DFT results

DFT (PBEsol) predicts that HgZnS2 [P3m1, No. 156] has a computed smallest direct gap of 0.386 eV.
Experiment gives MgZn2O3 (alloy, P63mc) a band gap of 3.99 eV (film, optical transmission). MS2 gives MgZn2O3 [I4/mmm, No. 139] a computed smallest direct gap of 2.861 eV.